{"formula": "trigonal InCu₂AlO₄", "sg": "P3̄m1, #164", "xc": "MACE-MPA-0 (machine-learned potential)", "elastic constant C44 [GPa]": 23.81, "Poisson's ratio (Hill average)": 0.352, "longitudinal speed of sound in a polycrystal [km/s]": 5.763, "transverse speed of sound in a polycrystal [km/s]": 2.755, "elastic Debye temperature [K]": 399.9}
{"formula": "trigonal MoTiN₂", "sg": "P3̄m1, #164", "xc": "MACE-MPA-0 (machine-learned potential)", "elastic constant C44 [GPa]": 136.7, "Poisson's ratio (Hill average)": 0.302, "longitudinal speed of sound in a polycrystal [km/s]": 8.977, "transverse speed of sound in a polycrystal [km/s]": 4.784, "elastic Debye temperature [K]": 740.8}
{"formula": "trigonal LiInSe₂ (lithium indium diselenide)", "sg": "P3m1, #156", "xc": "DFT-PBEsol", "elastic constant C44 [GPa]": 7.91, "Poisson's ratio (Hill average)": 0.335, "longitudinal speed of sound in a polycrystal [km/s]": 3.199, "transverse speed of sound in a polycrystal [km/s]": 1.593, "elastic Debye temperature [K]": 180.5, "measured": "LiInSe2 (Pna21): Debye temperature 265 K (calorimetric, adiabatic microcalorimetry from 2 K)"}
{"formula": "trigonal MoTiZrN₃", "sg": "P3m1, #156", "xc": "PET-OMat-S (machine-learned potential)", "elastic constant C44 [GPa]": 169.9}
{"formula": "tetragonal Y₄Pd₄SiBi", "sg": "P4/m, #83", "xc": "PET-OMAD-S (machine-learned potential)", "elastic constant C44 [GPa]": 35.85}
{"formula": "L12 Ni₃Mn", "xc": "DFT-PBE", "elastic constant C44 [GPa]": 130.7, "largest spin moment on one atom [μB]": 3.241, "Drude plasma energy (mean over directions) [eV]": 5.147, "resistivity times mean free path, ρλ (mean over directions) [10⁻¹⁶ Ω m²]": 7.938, "Poisson's ratio (Hill average)": 0.276, "longitudinal speed of sound in a polycrystal [km/s]": 5.867, "measured": "ordered moment 3.2 μB (for Mn, ordered alloy)"}
{"formula": "Al3AsSb2", "sg": "P3m1", "xc": "PET-OMAD-S (machine-learned potential)", "elastic constant C44 [GPa]": 25.04, "Poisson's ratio (Hill average)": 0.274, "Vickers hardness (empirical estimate) [GPa]": 4.439, "longitudinal speed of sound in a polycrystal [km/s]": 4.796, "transverse speed of sound in a polycrystal [km/s]": 2.678, "elastic Debye temperature [K]": 296.0}
{"formula": "rhombohedral Sn₂CGe", "sg": "R3m, #160", "xc": "PET-MAD-S 1.6 (machine-learned potential)", "elastic constant C44 [GPa]": 31.07, "Poisson's ratio (Hill average)": 0.284, "Vickers hardness (empirical estimate) [GPa]": 5.410, "longitudinal speed of sound in a polycrystal [km/s]": 4.408, "transverse speed of sound in a polycrystal [km/s]": 2.422, "elastic Debye temperature [K]": 287.4}
{"formula": "rhombohedral AlGaAsSb", "sg": "R3m, #160", "xc": "PET-OMat-S (machine-learned potential)", "elastic constant C44 [GPa]": 28.66, "Poisson's ratio (Hill average)": 0.252, "Vickers hardness (empirical estimate) [GPa]": 4.673, "longitudinal speed of sound in a polycrystal [km/s]": 4.552, "transverse speed of sound in a polycrystal [km/s]": 2.622, "elastic Debye temperature [K]": 288.7}
{"formula": "hexagonal CoRu₂Ir", "sg": "P6̄m2, #187", "xc": "MACE-MPA-0 (machine-learned potential)", "elastic constant C44 [GPa]": 147.8, "Poisson's ratio (Hill average)": 0.270, "longitudinal speed of sound in a polycrystal [km/s]": 6.270, "transverse speed of sound in a polycrystal [km/s]": 3.521, "elastic Debye temperature [K]": 491.1}
{"formula": "rhombohedral MgCdC₂S₆", "sg": "R3̄, #148", "xc": "PET-OMat-S (machine-learned potential)", "elastic constant C44 [GPa]": 12.65, "Poisson's ratio (Hill average)": 0.329, "longitudinal speed of sound in a polycrystal [km/s]": 4.853, "transverse speed of sound in a polycrystal [km/s]": 2.451, "elastic Debye temperature [K]": 302.4}
{"formula": "MnFe2Pd3", "sg": "P4/mmm", "xc": "PET-OMat-S (machine-learned potential)", "elastic constant C44 [GPa]": 86.96}
{"formula": "trigonal AlW₂Ti₂C₃", "sg": "P3m1, #156", "xc": "PET-OMat-S (machine-learned potential)", "elastic constant C44 [GPa]": 143.2, "Poisson's ratio (Hill average)": 0.232, "longitudinal speed of sound in a polycrystal [km/s]": 6.571, "transverse speed of sound in a polycrystal [km/s]": 3.882, "elastic Debye temperature [K]": 558.4}
{"formula": "rhombohedral Co₂Mn₃O₅", "sg": "R3̄m, #166", "xc": "rigid-ion Morse (force field)", "elastic constant C44 [GPa]": 81.32, "Poisson's ratio (Hill average)": 0.256, "longitudinal speed of sound in a polycrystal [km/s]": 6.533, "transverse speed of sound in a polycrystal [km/s]": 3.743, "elastic Debye temperature [K]": 567.7}
{"formula": "Li2VNbS6", "sg": "R-3", "xc": "SevenNet-l3i5 (machine-learned potential)", "elastic constant C44 [GPa]": 41.81}
{"formula": "tetragonal Al₂PN", "sg": "P4̄m2, #115", "case": "on the lattice of Ga2PN", "xc": "MACE-MPA-0 (machine-learned potential)", "elastic constant C44 [GPa]": 73.43}